Formula & Symmetry & System & Theory & Calculated E_gap [eV] & lab value \\
\hline
trigonal BeZnS₂ (beryllium zinc sulfide) & P3m1, no. 156 & - & GW (G0W0@PBE) & 4.37 & - \\
rock-salt barium telluride & Fm3̄m, no. 225 & -0.75% uniaxial strain along [110] & HSEsol & 2.16 & - \\
Al2BAs3 & I-4m2 & - & r2SCAN & 1.08 & - \\
rhombohedral ordered In₀.₅Sc₀.₅N & R3m, no. 160 & - & LDA & 1.39 & - \\
hexagonal Ta₂NbN₃ (tantalum niobium nitride) & P6̄m2, no. 187 & - & r2SCAN+rVV10 & 0.00 & - \\
PbGe & F-43m & on the lattice of SnGe & LDA & 0.00 & - \\
rock-salt NaBr & Fm-3m & +3% biaxial strain in the (111) plane, other dimensions held & HSE06@PBE & 5.05 & unstrained NaBr (Fm-3m): band gap 7.1 eV \\
rhombohedral ordered Ga₀.₅Al₀.₅N & R3̄m, no. 166 & - & LDA & 2.21 & - \\
trigonal ordered ZnS₀.₅Se₀.₅ & P3m1, no. 156 & +0.8% biaxial strain in the (0001) plane & PBEsol & 1.46 & - \\
trigonal YScAlN₃ (yttrium scandium aluminum nitride) & P3m1, no. 156 & -1% biaxial strain in the (0001) plane & r2SCAN & 0.73 & - \\
trigonal In₂GaN₃ (indium gallium nitride) & P3̄m1, no. 164 & on the lattice of Sc2GaN3 & HSE06 & 1.72 & - \\
tetragonal ordered Sn₀.₅Ge₀.₅O₂ & I4₁/a, no. 88 & - & HSE06@PBE & 2.95 & - \\
wurtzite zinc sulphide & P6₃mc, no. 186 & - & GW (G0W0@PBE) & 3.45 & band gap 3.91 eV (2H, 2 K, gap at Gamma) \\
zinc-blende ZnSe & F4̄3m, no. 216 & +3% biaxial strain in the (110) plane, other dimensions held & mBJ & 2.52 & unstrained ZnSe (F-43m): band gap 2.7 eV (bulk) \\
Sc2GaN3 & I4/mmm & - & PBEsol & 0.32 & - \\
tetragonal ZnAl₂Se₄ (zinc aluminum selenide) & I4̄, no. 82 & - & HSE06@PBE & 3.22 & band gap 3.52 eV (13 K, optical energy gap) \\
trigonal SrMg₂Sb₂ (strontium magnesium antimonide) & P3̄m1, no. 164 & -2% biaxial strain in the (0001) plane & HSE06@PBE & 1.53 & - \\
antifluorite Rb2S & Fm-3m & +2.25% uniaxial strain along [001], other dimensions held & rSCAN & 2.17 & - \\
cubic Cu₂O (copper(I) oxide) & Pn3̄m, no. 224 & -1% biaxial strain in the (001) plane & rev-vdW-DF2 & 0.42 & unstrained Cu2O (Pn-3m): band gap 2.1 eV (298 K) \\
WRe & Pm-3m & - & PBE & 0.00 & - \\
trigonal CaCd₂As₂ (calcium cadmium arsenide) & P3̄m1, no. 164 & - & HSE06@PBE & 1.00 & - \\
B2 ScCu & Pm-3m & on the lattice of ScPt & r2SCAN & 0.00 & unstrained ScCu (CsCl type, Pm-3m): band gap 0 eV (a metal, no gap) \\
antifluorite Mg2Ge & Fm-3m & - & GW (G0W0@PBE) & 0.53 & band gap 0.57 eV \\
rutile SnO2 & P42/mnm & -3% biaxial strain in the (001) plane & revTPSS & 1.12 & SnO2 (P42/mnm): band gap 3.5 eV (n-type electrode) \\